{"compound": "ordered Na₀.₇₅Rb₀.₂₅F", "space_group": "Cmmm", "system": "Imma atomic arrangement with 42% mixed pairs", "method": "SevenNet-0 (machine-learned potential)", "enthalpy of formation [eV/atom]": -2.61}
{"compound": "Cu₂NCl", "space_group": "P-4m2", "method": "optB88-vdW", "calculated electronic band gap [eV]": 0.00}
{"compound": "cobalt blue (CoAl₂O₄)", "system": "+3.6% (001) biaxial strain", "method": "r²SCAN", "average volume per atom [Å^3/atom]": 9.7}
{"compound": "h-magnesia", "space_group": "P6₃/mmc", "method": "PBE+D3(BJ)", "average volume per atom [Å^3/atom]": 11.0, "lab value": "MgO (Fm-3m): volume 9.34 Å³/atom (diffraction)"}
{"compound": "K2AgVSe4", "space_group": "Fddd", "system": "-3% biaxial strain in the (001) plane, other dimensions held", "method": "SevenNet-0 (machine-learned potential)", "strain energy per atom [meV atom⁻¹]": 7.405, "mean biaxial stress (tension positive) [GPa]": -1.419}
{"compound": "VWO5", "space_group": "Pmn21", "system": "-2.4% biaxial strain in the (001) plane", "method": "DFT-LDA", "magnetic moment per atom [μB/atom]": 0.11}
{"compound": "ordered Mg₀.₅Zn₀.₅O", "space_group": "R-3m", "system": "uniaxial ε_[1-100] = +2%, ε⊥ = 0", "method": "rigid-ion Morse (force field)", "frequency of the lowest Γ-point optical mode (negative values denote imaginary frequencies) [1/cm]": 176.2}
{"compound": "CO2", "space_group": "P42/mnm", "method": "PET-MAD-S 1.6 (machine-learned potential)", "average volume per atom [Å^3/atom]": 10.2, "lab value": "CO2 (Pa-3): volume 14.82 Å³/atom (150 K, diffraction)"}